First-principles data

HSE06 run on VCa3Se4 [No. 221] finished: net magnetic moment μ = 0.00 Bohr magnetons per atom
r2SCAN run on InCsCl2 [No. 63], on the lattice of CsNaCl2 finished: calculated bandgap = 1.29 eV
LDA run on Cd3S2Se [No. 164] finished: V/N = 19.8 Å³/atom
r2SCAN run on TaScBa2O6 [No. 123], -1.2% biaxial strain in the (001) plane finished: min. optical phonon freq. at Γ (imag. as negative) = 44.41 1/cm, relative permittivity εr (electronic contribution, averaged over directions) = 4.649, zero-frequency electronic refractive index (directional average) = 2.156
PBE run on NiZnSe2 [R-3m], -2.4% biaxial strain in the (0001) plane (remark: without LO-TO splitting) finished: highest Γ-point phonon frequency = 209 1/cm
LDA run on h-BN [No. 194] finished: V/N = 8.6 Å³/atom; vs experiment: volume = 9.04 Å³/atom (diffraction)
PBEsol+D3(BJ) run on ordered AlSb0.25As0.75 [No. 215] finished: min. optical phonon freq. at Γ (imag. as negative) = 73.48 1/cm, extraordinary minus ordinary refractive index = 0.000
PBEsol+D3(BJ) run on GaIn2Sb3 [No. 156] (remark: doubtful) finished: N(E) within ~0.2 eV of EF = 0.024 states/eV per atom
PBE run on orthorhombic PtSi [No. 62] finished: lattice parameter a = 5.661 Å, b = 3.635 Å, lattice constant c = 5.995 Å, mass density = 12.02 g/cm3, average distance from each atom to its closest neighbor = 2.443 Å, shortest Si nearest-neighbour distance = 2.443 Å; vs experiment: a = 5.577 Å (diffraction, on the paper's own axes), density = 12.394 g/cm³ (MnP type, X-ray density)
LDA run on PbHgMn4 [No. 187], -1.2% biaxial strain in the (10-10) plane finished: N(E) within ~0.2 eV of EF = 1.034 states/eV per atom, spin polarization near EF = 18.66 %, largest single-site spin moment (m_max) = 3.110 μ_B
HSEsol run on ordered ZnS0.5Se0.5 [No. 8] finished: calculated minimum direct energy gap = 2.553 eV
SevenNet-0 (machine-learned potential) run on ScInO3 [No. 12] finished: isotropic shear modulus μ (Hill approximation) = 31.33 GPa, Hill-averaged Young's modulus = 87.14 GPa, Poisson's ratio (Voigt–Reuss–Hill average) = 0.391, polycrystalline longitudinal elastic wave velocity vl = 5.753 km/s, aggregate shear-wave velocity VS = 2.435 km/s, θD^el = 348.1 K
PBE run on ordered SnS0.75Se0.25 [No. 12] finished: formation energy from the elements = -0.41 eV/atom
r2SCAN run on Sc2YInO6 [R3], +1.5% biaxial strain in the (0001) plane, other dimensions held finished: effective mass of electrons = 0.53 m0
PBE run on SnRuCa2O6 [No. 123] finished: net magnetic moment μ = 0.19 Bohr magnetons per atom
PBE run on Nb4Co7Ge6 [Im-3m] (remark: doubtful: it includes the strain energy of another functional's geometry) finished: formation energy from the elements = -0.31 eV/atom